According to DFT-PBEsol, Zn2SnGeO6 (R3, #146) (+1.5% biaxial strain in the (10-10) plane, other dimensions held) has a mean distance to the nearest neighbour of 1.962 Å, a shortest distance from Sn to its first shell of neighbours of 2.048 Å and a longest distance from Sn to its first shell of neighbours of 2.147 Å.
According to DFT-PBE, L21 Rh2CuSn (+3.6% biaxial strain in the (001) plane) has a lowest optical phonon at the zone centre (negative if imaginary) of 132.6 cm⁻¹.
At the GW (G₀W₀@PBE) level, anatase-type SnO2 shows a calculated band gap of 3.12 eV. When SnO2 (rutile, P42/mnm) is measured, the band gap is 3.5 eV.
According to PET-OMAD-S (machine-learned potential), barium titanium tin oxide (Ba2TiSnO6) (P4/mmm, #123) has a volume of 13.3 Å³ per atom.
At the PBE0@PBE level, a two-dimensional (2D) nanosheet of hafnium zirconium sulfide (HfZrS4) (+3% uniaxial strain in its plane, at right angles to a shortest lattice vector) shows a calculated band gap of 2.91 eV.
At the PBE+D3 level, PbSiAs2 (R3m, #160) shows a density of states within about 0.2 eV of the Fermi level of 0.151 states/eV per atom and a mean Fermi velocity of 3.812 10⁵ m/s.
According to DFT-PBEsol, delafossite CuInO2 (R-3m) (remark: without LO-TO splitting) has a highest zone-center phonon of 656 cm⁻¹. Experiment gives it a highest zone-centre phonon of 678 cm⁻¹ (3-layer polytype, powder, Raman).
According to revPBE, BiNb2SbS4 (P-3m1) has a calculated band gap of 0.00 eV.